Calculated properties

RPBE run on tetragonal Na4Li2MnCl8 in #139 finished: maximum local spin moment = 4.370 μ_B
DFT-HSE06 run on monoclinic TiW2VO8 in #8 finished: maximum local spin moment = 1.375 μ_B
PBE+U run on monoclinic Ca2Mn3O8 in #12 (remark: not the ground state) finished: maximum local spin moment = 3.111 μ_B; vs experiment: ordered moment = 2.5 μB (for Mn, give or take 0.2, the larger of two Mn sites' moments, at 4 K, by neutron diffraction, on a powder)
vdW-DF run on rhombohedral Li2MgMn3O8 in #166 finished: maximum local spin moment = 2.789 μ_B; vs experiment: Li2MgMn3O8 (cation-ordered cubic spinel, P4332): ordered moment = 3 μB (powder, for Mn, 1.8 K, SQUID magnetisation isotherm up to 7 T)
PBE+D3(BJ) run on tetragonal WV2MoO10 in #81, free-standing 2D crystal, 1 ML finished: maximum local spin moment = 0.886 μ_B
DFT-PBEsol run on inverse Heusler Mn2CoAl, (110) facet, 4.0 Å thick layer finished: maximum local spin moment = 3.739 μ_B
DFT-PBEsol run on ordered Mg0.5Zn0.5O, film with its surfaces parallel to the (11-20) planes, ~8 Å thick ({110} of the parent cubic lattice), outermost Zn replaced by Cu finished: maximum local spin moment = 0.538 μ_B
DFT-PBE run on hexagonal gadolinium oxysulfide finished: maximum local spin moment = 6.772 μ_B; vs experiment: ordered moment = 6.78 μB (powder, for Gd, 1.8 K, magnetisation plateau above 12 T)